Calculated properties

* barium zirconium palladium oxide (Ba2ZrPdO6) (space group Fm-3m): OFR2 computed band gap 1.2 eV
* aluminum titanium nitride (Al2TiN3) (space group Cmmm), on the lattice of Sc2TiN3: DFT-HSE06 computed band gap 0.0 eV
* Hf4CO (space group Cmmm): DFT-HSE06 computed band gap 0.0 eV
* monoclinic Cu2SiS3, +5.4% shear strain between [100] and [010]: DD-RSH-CAM computed band gap 3.0 eV [experiment: unstrained Cu2SiS3 (Cc): band gap = 2.56 eV (powder)]
* BaBiO3 (space group Pm-3m): HSE12 computed band gap 0.0 eV
* Ti2CuAl intermetallic (space group Pmmm), at 16 GPa: DFT-r2SCAN computed band gap 0.0 eV
* Mg3PN3 (space group P63/mmc): DFT-HSE06 computed band gap 0.0 eV
* Sr4Ir4Ga2SiGe (space group I4mm): r2SCAN-L computed band gap 0.0 eV
* SiCoGe (space group Pnma), +2% uniaxial strain along [010]: N12 computed band gap 0.0 eV
* Mg7FeO8 (space group P4/mmm): DFT-PBEsol computed band gap 0.0 eV
* AlMo intermetallic (space group I41/amd): LDA (VWN) computed band gap 0.0 eV
* HgInPTe (space group R3m): DFT-r2SCAN computed band gap 0.0 eV
* TlInCuCl2Br2 (space group Cmcm): DFT-r2SCAN computed band gap 0.0 eV
* magnesium tin oxide (Mg2SnO4) (space group Cmc21): DFT-PBEsol computed band gap 2.5 eV
* InOBr (space group Pmmn): r2SCAN+D3(BJ) computed band gap 2.7 eV
* Fe4PtMn3 intermetallic (space group C2/m): DFT-r2SCAN computed band gap 0.0 eV